Computed values

2H-AlP was studied in PBE0, where its computed band gap equals 3.38 eV. In the lab, AlP (F-43m) shows a band gap of 2.45 eV (300 K, indirect absorption edge).
H6 Li1 Na2 (space group P-62m, hexagonal) was studied in GGA-PBEsol, where its computed band gap equals 0.00 eV.
Within LAK, Al1 Be2 Ga1 Ir4 (space group R-3m, rhombohedral) (+1.6% biaxial strain parallel to (0001), zero out-of-plane strain) is found to have a computed band gap of 0.00 eV.
Within GGA-PBE, Hf1 Mo1 N3 Zr1 (space group P-3m1, trigonal) is found to have a computed band gap of 0.00 eV.
Within HSE06, As2 In3 P1 (space group Pmm2, orthorhombic) (+1% equibiaxial strain in (001)) is found to have a computed band gap of 0.56 eV. When unstrained As2 In3 P1 (alloy, F-43m) is measured, the band gap is 0.7 eV (0 K, transmission edge and photoluminescence).
Within r²SCAN, As5 In6 N1 (space group P31m, trigonal) (+2.4% biaxial strain parallel to (0001), zero out-of-plane strain) is found to have a computed band gap of 0.00 eV.
As1 Au2 O8 P1 (space group C2, monoclinic) was studied in GGA-PBE, where its computed band gap equals 1.71 eV.
As2 Br2 Pt1 Zr1 (space group Pm, monoclinic) was studied in LDA, where its computed band gap equals 0.00 eV.
Within HSE06@PBE, Al1 Ga2 P3 (space group I-4m2, tetragonal) (+1% uniaxial strain parallel to [100]) is found to have a computed band gap of 2.20 eV.
Within GGA-PBE, trigonal Cs3Sb2Br9 is found to have a computed band gap of 2.00 eV. When it is measured, the optical gap is 2.3 eV (powder).
Within HSE06, a sheet of SnS2 is found to have a computed band gap of 2.43 eV.
tetragonal PbTiO3 (space group P4mm) (-1.6% uniaxial strain along [110]) was studied in GW (G0W0@LDA), where its computed band gap equals 3.26 eV.
Al1 O2 Rb1 (space group Fd-3m, cubic) (+3% equibiaxial strain in (110)) was studied in HSE06@PBE, where its computed band gap equals 4.64 eV.
Ba1 Cl2 (space group Pnma, orthorhombic) (-3.6% equibiaxial strain in (001)) was studied in HSE06@PBE, where its computed band gap equals 6.01 eV.
Al2 As1 Sb1 (space group F-43m, cubic) was studied in GGA-PBEsol, where its computed band gap equals 0.45 eV.
Within HSE06, Ca1 P6 (space group Pm-3m, cubic) is found to have a computed band gap of 0.00 eV.
Ti4S7Se (space group P3m1) was studied in rev-vdW-DF2, where its computed band gap equals 0.00 eV.
Within GW (G0W0@PBE), Al1 Ga1 N2 (space group P3m1, trigonal) is found to have a computed band gap of 4.31 eV.
Al2 P1 Sb1 (space group R3m, rhombohedral) (+1% biaxial strain parallel to (0001), zero out-of-plane strain) was studied in HSE06, where its computed band gap equals 1.01 eV.
Within GGA-PBEsol, BaSrTi2O6 (space group Amm2) (on the lattice of BaCaTi2O6) is found to have a computed band gap of 2.13 eV. Measurements on Ba0.5Sr0.5TiO3 (alloy, Pm-3m) find an optical gap of 3.96 eV (film).
Ga1 In1 Sb2 (space group P3m1, trigonal) (-1% uniaxial strain parallel to [11-20]) was studied in r²SCAN, where its computed band gap equals 0.00 eV. As measured, unstrained Ga0.5In0.5Sb (alloy, F-43m) has a band gap of 0.34 eV.
Mo1 O6 W1 (space group P4mm, tetragonal) was studied in HSE06@PBE, where its computed band gap equals 1.78 eV.
γ-Si3N4 (space group Fd-3m, cubic) (+0.8% equibiaxial strain in (110)) was studied in HSE06@PBE, where its computed band gap equals 4.57 eV. As measured, unstrained Si3N4 (c (cubic), Fd-3m) has a band gap of 4.8 eV.
Within GGA-PBE, FeCuIr4Se8 (space group F-43m) (remark: not the ground state) is found to have a computed band gap of 0.00 eV.